Calculated properties

We ran r²SCAN on KYMgCl6 (space group P312) and found that its net magnetic moment is 0.0 μB/atom.
When Zn₂MnO₄ (space group Imma) is calculated with GGA-PBE, the formation energy is -1.5 eV/atom.
We ran r²SCAN on Y₄MgO₄S₃ (space group R3̄m) and found that its density is 4.48 g/cm³, its energy above competing phases is 0 meV/atom and its cohesive energy is 6.41 eV/atom.
When Cs₂Ca₂BrCl₅ (space group I422) is calculated with r²SCAN+rVV10, the net magnetic moment is 0.0 μB/atom.
When K2PdP2 (space group Immm) is calculated with GGA-PBE, the volume is 23 Å³/atom. Experimentally, K2PdP2 (Cmcm) has a volume of 26.05 Å³/atom (diffraction).
When ScMnBi₂ (space group Pnnm) is calculated with r²SCAN, the formation energy is -0.4 eV/atom.
When Rb₂TlAuS₂ (space group C2/c) is calculated with HSE, the calculated band gap is 2.5 eV.
We ran r²SCAN on Ti3Pd3SiP2 (space group P-62m) and found that its calculated band gap is 0.0 eV.